| compound | space group | case | method | remark | result | experimental value |
|---|---|---|---|---|---|---|
| GeSb2SeTe3 | No. 160 | 2D sheet, 1 layer thick | HSEsol | doubtful | CBM depth below vacuum 4.20 eV | - |
| Mg3ZnIn2(010) surface | No. 189 | 19.9-Å-thick slab | GGA-PBE | - | average DOS within approximately ±0.2 eV of the Fermi level 0.399 states/eV per atom | - |
| GdFe2Sb2(101) surface | No. 139 | 3.8-Å-thick slab | GGA-PBE | - | workfunction 4.28 eV | - |
| MoP | No. 194 | neutral P-on-Mo antisite defect (site 2 of 2), 32-atom cell, Mo-rich growth conditions | LDA | doubtful: it includes the strain energy of another functional's geometry | E_f 4.94 eV | - |
| LiAg7 | No. 225 | substitutional Au impurity at the Ag site (next to 12 Ag), substitution level 1/28 | r²SCAN | - | substitution energy -0.24 eV | - |
| Al3Nb3N8 | No. 174 | - | SevenNet-l3i5 (machine-learned potential) | - | G_H 33.27 GPa; isotropic Young's modulus in the Voigt–Reuss–Hill (VRH) scheme 92.20 GPa; elastic tensor component C11 165.3 GPa; elastic tensor component C12 117.5 GPa; elastic tensor component C13 102.9 GPa; elastic tensor component C33 240.6 GPa | - |
| Li2TaNbO6 | No. 146 | substitutional W impurity at the Nb site, substitution level 1/4 | r²SCAN | - | theoretical largest spacing between adjacent energy levels near the Fermi level 3.662 eV; theoretical gap between the highest occupied and lowest unoccupied levels 0.606 eV | - |
| alpha-SnO | No. 129 | - | r²SCAN+D3(BJ) | - | lattice parameter a 3.795 angstrom; c-axis lattice parameter 4.787 angstrom | a = 3.799, c = 4.841 Å (diffraction) |
| Na4B2O5 | No. 15 | - | LDA | doubtful | hole effective mass m_h* harmonically averaged over directions 6.957 m₀ | - |
| rocksalt PbSe(110) surface | No. 225 | 13.1-Å-thick slab | HSE06@PBE | - | CBM depth below vacuum 3.67 eV | PbSe (Fm-3m): electron affinity = 4.2 eV |
| MoSSe | No. 164 | 2D sheet, 2L | HSE03 | - | VBM depth below vacuum 6.10 eV | - |
| SnPtS2Se2 | No. 10 | - | MACE-MPA-0+D3(BJ) (machine-learned potential) | - | G_H 25.85 GPa; isotropic Young's modulus in the Voigt–Reuss–Hill (VRH) scheme 66.90 GPa; Poisson's ratio (Hill) 0.294 | - |
| Ti3NbC2 | Imm2 | neutral Nb vacancy, 24-atom cell | GGA-PBEsol | - | average DOS within approximately ±0.4 eV of the Fermi level 0.646 states/eV per atom | - |
| BaGa2Au3 | No. 164 | - | PET-OMAD-S (machine-learned potential) | - | formation energy from the elements -0.47 eV/atom | - |
| Bi2Sb2SeTe5 | Pm | sheet, 1 layer | r²SCAN+D3(BJ) | doubtful | VBM depth below vacuum 5.33 eV | - |
| Cd3SSeTe(010) surface | No. 8 | 6.5-Å-thick slab | PET-MAD-S 1.6 (machine-learned potential) | - | surface formation energy 0.38 J m⁻² | - |